Calculations on ordered SrZr₀.₅Hf₀.₅O₃ [P4/mmm] (at p = 8 GPa) with GGA-PBEsol yield a volume of 13.3 Å^3/atom.
With GGA-PBE, we obtain for ordered W₀.₆Mo₀.₄ [Fmmm] a volume of 16.0 Å^3/atom.
With PET-OMat-S (machine-learned potential), we obtain for CSi7 [Amm2] (+0.5% uniaxial strain along [010]) an E(ε) − E(0) of 0.264 meV per atom and a uniaxial stress σ (positive in tension) of 0.965 GPa.
With MACE-MPA-0 (machine-learned potential), we obtain for HgBa₂CuO₄ [P4/mmm] (+1.5% strain applied along the [100] axis) a volume of 19.1 Å^3/atom.
With r²SCAN, we obtain for MgCu2-type lanthanum dialuminide (remark: without LO-TO splitting) a highest phonon wavenumber at q = 0 (without LO–TO splitting) of 315 cm-1.
Calculations on Ru₂CoPdSi₈ [R3m] with PET-OMat-S (machine-learned potential) yield a single-crystal elastic constant C44 of 55.09 GPa.
Calculations on RbKCoO2 [P212121] with PBE+U yield a volume of 20.6 Å^3/atom.
With PBE+D3(BJ), we obtain for aluminium selenide [P3̄m1] (+1.6% strain applied along the [11̄00] axis) a volume of 21.5 Å^3/atom. Experimentally, unstrained Al2Se3 (Cc) has a volume of 24.63 Å³/atom (diffraction).
Calculations on Cs2AuGaCl6 [Fm-3m] with GGA-PBE yield a volume of 28.2 Å^3/atom.
Calculations on Mg₃ScAg₄ [Im3̄m] with LDA yield a density of electronic states g(E) within roughly 0.4 eV on either side of the Fermi level of 0.545 states/eV per atom.
With PBE+D3(BJ), we obtain for ordered MoS₁.₅Se₀.₅ [Pmn2₁] ((010) biaxial strain, ε = +1.5%) a length of lattice vector a of 3.227 Å, a lattice parameter b of 12.22 Å, a length of lattice vector c of 5.583 Å, a D_calc of 5.535 g/cm^3, an average nearest-neighbor distance of 2.429 Å and a shortest Mo–neighbor distance in the first coordination shell of 2.401 Å.
With AM05, we obtain for Ti₂PBr [P6̄m2] a density of electronic states g(E) within roughly 0.2 eV on either side of the Fermi level of 0.611 states/eV per atom and a Fermi velocity averaged over the Fermi surface of 2.246 10⁵ m/s.
Calculations on GaAl₂Sb₃ [Cc] with PBEsol+D3(BJ) (remark: doubtful) yield an average electron effective mass of 0.16 mₑ.
Calculations on Nb₅P₆ [P6₃/mcm] with GGA-PBE yield a formation energy per atom of -0.70 eV per atom.
Calculations on CdZn4Se5 [I-4m2] (-0.8% uniaxial strain along [110]) with PET-OMat-S (machine-learned potential) yield a volume of 24.7 Å^3/atom.
With r²SCAN, we obtain for CuCrNbO4 [C2221] a net spin moment of 0.00 μB per atom.